First-principles data

- K3Rb3H4Cl2 (C2): DFT-PBEsol (remark: without LO-TO splitting) maximum zone-center phonon frequency (no LO-TO splitting) 634 cm-1
- Mg6SnAl (P4/mmm): DFT-PBEsol density of states within about 0.2 eV of the Fermi energy 0.423 states/eV per atom, Voigt–Reuss–Hill shear modulus 23.06 GPa, E_VRH 59.36 GPa, elastic constant C11 78.12 GPa, elastic constant C12 27.28 GPa, elastic constant C13 31.44 GPa
- ZrNiGe4 (P4/mmm): DFT-r2SCAN volume 18 Å³/atom
- MgSc2GeN4 (I-42m), under uniaxial strain of -1.5% in the [100] direction: DFT-r2SCAN energy relative to the unstrained structure 0.840 meV per atom, uniaxial stress (+ tensile, − compressive) -1.238 GPa
- Ba2Bi2O7 (C2/m), -3.6% biaxial strain in the (010) plane: DFT-PBEsol volume 21 Å³/atom
- Ti3S4Te2 (P-3m1), (0001)-plane biaxial strain: -1.5%: r2SCAN+D3(BJ) out-of-plane strain normal to (0001) 0.796 %
- In2ZrBr6 (P-31m), at 3 gigapascals: r2SCAN+rVV10 volume 31 Å³/atom
- ZnSnCl6 (R-3): DFT-HSE06 computed minimum direct energy gap 3.163 eV
- ScSb3Se6 (R-3m): r2SCAN+rVV10 volume 27 Å³/atom
- Al2GeSe (I-42d): DD-r2SCANH computed energy band gap 1.9 eV
- ZnV2O4 (I41/amd), at 6 gigapascals: DFT-PBEsol lattice constant a 5.796 Å, c 8.305 Å, crystal density 5.506 g/cm3, avg. NN distance r_NN 1.931 Å, minimum first-shell distance around O 1.911 Å, first-shell O bond distance (max.) 2.002 Å [measured: ZnV2O4 (Fd-3m) at ambient pressure: density 5100 kg/m³; ZnV2O4 (I41/amd) at ambient pressure: a = 5.953, c = 8.374 Å (1.8 K, neutron powder diffraction)]
- Ta4Re3 (I4/mmm): DFT-r2SCAN volume 16 Å³/atom
- Pd6NiBi (P4/mmm), under uniaxial strain of +2% in the [001] direction: DFT-PBEsol uniaxial stress (+ tensile, − compressive) 1.181 GPa
- BeZnSeTe (Pmm2), -2% biaxial strain in the (010) plane: r2SCAN+D3(BJ) volume 22 Å³/atom
- orthorhombic BaSi2 (Pnma), +2.4% biaxial strain in the (100) plane: DFT-HSE06 computed minimum direct energy gap 1.396 eV [measured: BaSi2 (Pnma): smallest direct gap 1.39 eV (film, 500 nm, 295 K, direct absorption edge from photocurrent spectrum)]
- Cd2SnGeP4 (P1): DFT-PBEsol crystal density 4.725 g/cm3, avg. NN distance r_NN 2.398 Å, lattice constant a 7.028 Å, b-axis lattice constant 7.040 Å, c 8.139 Å
- Tl2TeCl4Br2 (I4/mmm): DFT (LDA) computed energy band gap 1.8 eV
- Co4Cu3 (I4/mmm): MACE-MPA-0 (machine-learned potential) volume 11 Å³/atom
- Y3GaAl3P7 (R3m), on the lattice of In3GaAl3P7: DFT-PBEsol (remark: doubtful) directional harmonic mean hole mass ⟨1/m_h*⟩⁻¹ 2.152 m0
- Hf4ZrSTe9 (Cm): optB88-vdW density of states within about 0.4 eV of the Fermi energy 0.268 states/eV per atom
- Cu2ZnGeTe3Se (Cm), ordered Cm structure with 50% unlike-atom pairs: DFT-PBEsol volume 25 Å³/atom
- Sr2TeCl2 (R-3m): rev-vdW-DF2 (remark: without LO-TO splitting) maximum zone-center phonon frequency (no LO-TO splitting) 189 cm-1
- PdIn (Pm-3m), +2.4% biaxial strain in the (110) plane: optB86b-vdW density of states within about 0.2 eV of the Fermi energy 0.379 states/eV per atom, mean Fermi speed 9.443 10⁵ m/s, energy relative to the unstrained structure 8.464 meV per atom, average of the two in-plane principal stresses (tension taken as positive) 3.213 GPa
- ZnZrPd2 (P63/mmc): PET-OMAD-S (machine-learned potential) lowest zone-center optical phonon frequency (negative if imaginary) 69.46 cm-1